First-principles data

Crystal  Space group  System  Theory  Remark  Result  experiment
Co3NiB4  Cm  -  RPA@r²SCAN  -  ΔEf -0.21 eV/atom  -
Y-Pt-Zn-Ga compound Y2Pt3ZnGa4  C222  Ni incorporated on the Pt sublattice (4-fold site), 1 in 9  r2SCAN meta-GGA  -  N(E) within ~0.4 eV of EF 0.467 states/eV per atom  -
YRh4Ga2Al  R-3m  -  PBEsol+DMFT  -  maximum PM-phase persistent d-shell moment 0.006 μ_B; max. d-shell μ_inst 1.164 μ_B  -
Sr-Au-Ga compound Sr2Au6Ga3  R-3c  Al incorporated on the Ga sublattice, 1 in 12  r2SCAN meta-GGA  -  a-axis lattice constant 8.499 Å; unit cell dimension c 21.84 Å; average distance from the dopant site to its 8 nearest neighbors 2.689 Å; ΔV_atom/V_atom -0.064 %  -
Zr2S3Se  Pmn2_1  sheet, 4 layers  HSEsol  doubtful  valence band maximum below the vacuum level 6.71 eV  ZrS1.5Se0.5 (alloy, P-3m1): ionisation energy = 6.74 eV ((001) face, photoemission threshold)
Mg4Pd2Sn5  P2/m  neutral Mg vacancy (next to 4 Pd), 33-atom cell, from the pure elements  HSE06 hybrid DFT  doubtful: it includes the strain energy of another functional's geometry  formation enthalpy 1.64 eV  -
Zr-Co-Sn compound Zr6CoSn2  P-62m  Hf incorporated on the Zr sublattice (13-fold site), 1 in 18  r2SCAN meta-GGA  -  substitution energy E_sub 0.22 eV  -
Hf-Cu-Zn compound Hf3CuZn8  Cm  neutral Zn-site vacancy (site 2 of 4), 36-atom cell  HSE06 hybrid DFT  -  N(E) within ~0.4 eV of EF 0.511 states/eV per atom  -
zirconium titanium platinum silicide (ZrTiPt2Si2)  R3m  neutral Pt-site vacancy (next to 4 Si, 3 Ti and 1 Zr), 24-atom cell  r2SCAN meta-GGA  -  calculated largest eigenvalue gap in the neighborhood of the Fermi level 0.773 eV; calculated ε(lowest unoccupied) − ε(highest occupied) 0.773 eV  -
Ti2Pd3Te8Se2  P3m1  -  r²SCAN+SOC  -  N(E) within ~0.4 eV of EF 0.570 states/eV per atom  -
zircon-type ScVO4  I4_1/amd  Pb incorporated on the Sc sublattice, 1 in 6  HSE06 hybrid DFT  -  calculated largest eigenvalue gap in the neighborhood of the Fermi level 1.631 eV; calculated ε(lowest unoccupied) − ε(highest occupied) 0.706 eV; net magnetic moment of the simulation cell (spin only) 1 μ_B; maximum site-projected spin moment 0.244 μ_B  undoped ScVO4 (I41/amd): optical gap = 3.49 eV (77 K, lowest band of the luminescence excitation spectrum)
InGa7TeSe7  P1  neutral Ga-site vacancy (site 3 of 7), 32-atom cell, from the pure elements  r²SCAN+D3(BJ)  doubtful: it includes the strain energy of another functional's geometry  formation enthalpy 2.66 eV  -
zircon-type YbVO4  -  (100) surface, 10.5 Å film  r2SCAN meta-GGA  -  magnetic moment per atom 0.17 Bohr magnetons per atom  -
MgAg2GeS4  I-4  Sn incorporated on the Ge sublattice, 1 in 5  r²SCAN+rVV10  -  substitution energy E_sub -0.08 eV  -
Nb6ON5  I4/mmm  -  r2SCAN meta-GGA  -  ΔEf -1.05 eV/atom  -
CsCl-type VRu  -  Lu incorporated on the vanadium sublattice, 1 in 16  HSE06 hybrid DFT  -  substitution energy E_sub -0.11 eV  -